Computed values

Q: What does DFT (LDA) give for Ni4SiGeO8 (F-43m) (remark: doubtful: the gap is so narrow that the bands may be inverted)?
A: The reciprocal of the direction-averaged inverse hole effective mass is 1.658 m_e.

Task: estimate the DFT-PBE result for Pb₃S₂Se (P31m, trigonal).
Answer: reciprocal of the direction-averaged inverse hole effective mass 0.240 m_e

Q: What does vdW-DF-C09 give for ordered Ta₁.₅Nb₀.₅O₅ (Pm, monoclinic) (+1.6% (001) biaxial strain) (remark: doubtful)?
A: The reciprocal of the direction-averaged inverse hole effective mass is 2.088 m_e.

Task: estimate the DFT-PBE result for Al₂GaInO₆ (R3, rhombohedral) (remark: doubtful).
Answer: reciprocal of the direction-averaged inverse hole effective mass 2.049 m_e

Q: What does DFT (LDA) give for Zn₃PbMgS₅ (R3m, rhombohedral) (remark: doubtful)?
A: The reciprocal of the direction-averaged inverse hole effective mass is 0.528 m_e.

Q: What does DFT (LDA) give for TiBaO₂S (Pm, monoclinic) (-0.8% uniaxial strain parallel to [010])?
A: The reciprocal of the direction-averaged inverse hole effective mass is 0.572 m_e, the strain energy is 0.297 meV/atom and the uniaxial stress (tension positive) is -0.689 GPa.

Q: What does DFT-PBEsol give for wurtzite ZnS?
A: The reciprocal of the direction-averaged inverse hole effective mass is 0.426 m_e.
In experiments on ZnS (P63mc), the hole mass is 1.4 m_e (along c, top).

Q: What does DFT-PBE give for In₂AlSc₅N₈ (P2, monoclinic) (biaxially strained by -2.25% in the (001) plane, cell otherwise fixed)?
A: The reciprocal of the direction-averaged inverse hole effective mass is 0.528 m_e.

Task: estimate the r2SCAN+D3(BJ) result for Sb₂O₃ (Fd3̄m, cubic) (-0.5% (001) biaxial strain) (remark: doubtful).
Answer: reciprocal of the direction-averaged inverse hole effective mass 1.950 m_e

Task: estimate the SCAN result for TiMgO₃ (P4mm, tetragonal) (remark: doubtful).
Answer: reciprocal of the direction-averaged inverse hole effective mass 1.423 m_e

Task: estimate the GFN1-xTB (tight binding) result for Si5GeN8 (Pm) (+0.75% biaxial strain in the (001) plane).
Answer: reciprocal of the direction-averaged inverse hole effective mass 1.839 m_e, strain energy 1.289 meV/atom and mean biaxial stress (tension positive) 2.368 GPa

Q: What does PBE+D3(BJ) give for I-AuBr (I4₁/amd, tetragonal)?
A: The reciprocal of the direction-averaged inverse hole effective mass is 0.429 m_e.

Q: What does DFT (LDA) give for cinnabar (HgS) (-1% (0001) biaxial strain)?
A: The reciprocal of the direction-averaged inverse hole effective mass is 0.595 m_e, the strain energy is 0.999 meV/atom and the mean biaxial stress (tension positive) is -0.573 GPa.

Task: estimate the DFT (LDA) result for Zn₆Cd₂S₆TeSe (Pm, monoclinic) (biaxially strained by +3% in the (100) plane, cell otherwise fixed).
Answer: reciprocal of the direction-averaged inverse hole effective mass 0.244 m_e

Q: What does DFT-PBEsol give for Li₉P₂N (R3̄m, rhombohedral) (+1.5% (101̄0) biaxial strain)?
A: The reciprocal of the direction-averaged inverse hole effective mass is 0.925 m_e, the strain energy is 1.954 meV/atom and the mean biaxial stress (tension positive) is 1.246 GPa.

Q: What does DFT (LDA) give for SnSi₂O₆ (C2, monoclinic) (under 16 GPa) (remark: doubtful)?
A: The reciprocal of the direction-averaged inverse hole effective mass is 1.633 m_e.

Task: estimate the DFT-PBE result for HfSiO4 (Pmc21) (remark: doubtful).
Answer: reciprocal of the direction-averaged inverse hole effective mass 2.259 m_e

Q: What does DFT-r2SCAN give for Hf₂SrBaO₆ (Pmm2, orthorhombic) (+2% (100) biaxial strain) (remark: doubtful)?
A: The reciprocal of the direction-averaged inverse hole effective mass is 1.409 m_e.

Q: What does DFT-PBEsol give for HgZnS2 (P63mc)?
A: The reciprocal of the direction-averaged inverse hole effective mass is 0.165 m_e, the polycrystalline shear modulus in the Voigt-Reuss-Hill approximation is 22.60 GPa, the VRH Young's modulus is 60.92 GPa, the elastic stiffness c11 is 92.17 GPa and the elastic stiffness c12 is 51.39 GPa.

Task: estimate the BLYP result for baddeleyite (ZrO₂) (-1.5% (001) biaxial strain) (remark: doubtful).
Answer: reciprocal of the direction-averaged inverse hole effective mass 3.106 m_e

Q: What does DFT-PBE give for Mn₃CrNaO₈ (P1̄, triclinic) (remark: doubtful: the gap is so narrow that the bands may be inverted)?
A: The reciprocal of the direction-averaged inverse hole effective mass is 1.851 m_e.

Task: estimate the DFT-PBE result for InGaO₃ (R3c, rhombohedral) (-1.5% (0001) biaxial strain) (remark: doubtful).
Answer: reciprocal of the direction-averaged inverse hole effective mass 1.477 m_e

Q: What does DFT-PBEsol give for LaLuO3 (Pnma) (+1.6% biaxial strain in the (010) plane)?
A: The reciprocal of the direction-averaged inverse hole effective mass is 1.082 m_e, the strain energy is 5.896 meV/atom and the mean biaxial stress (tension positive) is 4.173 GPa.

Q: What does DFT-PBEsol give for Cd₃SeTe₂ (Imm2, orthorhombic) (+2.25% (001) biaxial strain)?
A: The reciprocal of the direction-averaged inverse hole effective mass is 0.114 m_e, the strain energy is 3.726 meV/atom and the mean biaxial stress (tension positive) is 0.862 GPa.

Task: estimate the DFT-PBE result for ordered Hf₀.₂₅Zr₀.₇₅O₂ (P1, triclinic) (remark: doubtful).
Answer: reciprocal of the direction-averaged inverse hole effective mass 2.529 m_e

Task: estimate the TASK result for MoSSe (P6₃mc, hexagonal) (+1.6% uniaxial strain parallel to [11̄00]).
Answer: reciprocal of the direction-averaged inverse hole effective mass 0.706 m_e

Task: estimate the DFT-PBEsol result for Ga₂Al₂P₂AsSb (Cm, monoclinic) (-1.5% (100) biaxial strain).
Answer: reciprocal of the direction-averaged inverse hole effective mass 0.195 m_e, strain energy 5.363 meV/atom and mean biaxial stress (tension positive) -2.482 GPa

Q: What does DFT-PBE give for NbYO₄ (P4̄m2, tetragonal) (under 4 GPa)?
A: The reciprocal of the direction-averaged inverse hole effective mass is 1.402 m_e.

Task: estimate the DFT-PBE result for GaYO₃ (P3m1, trigonal).
Answer: reciprocal of the direction-averaged inverse hole effective mass 1.462 m_e, polycrystalline shear modulus in the Voigt-Reuss-Hill approximation 42.19 GPa, VRH Young's modulus 105.4 GPa, elastic stiffness c11 233.1 GPa and elastic stiffness c12 90.14 GPa

Q: What does DFT (LDA) give for Ge4SeS3 (Pm)?
A: The reciprocal of the direction-averaged inverse hole effective mass is 0.441 m_e.

Q: What does GFN1-xTB (tight binding) give for SnSi₅C₆ (P3m1, trigonal) (-1.2% (101̄0) biaxial strain)?
A: The reciprocal of the direction-averaged inverse hole effective mass is 1.199 m_e, the strain energy is 4.631 meV/atom and the mean biaxial stress (tension positive) is -5.419 GPa.

Q: What does DFT-PBE give for half-Heusler NiScSb (remark: doubtful: the gap is so narrow that the bands may be inverted)?
A: The reciprocal of the direction-averaged inverse hole effective mass is 0.340 m_e.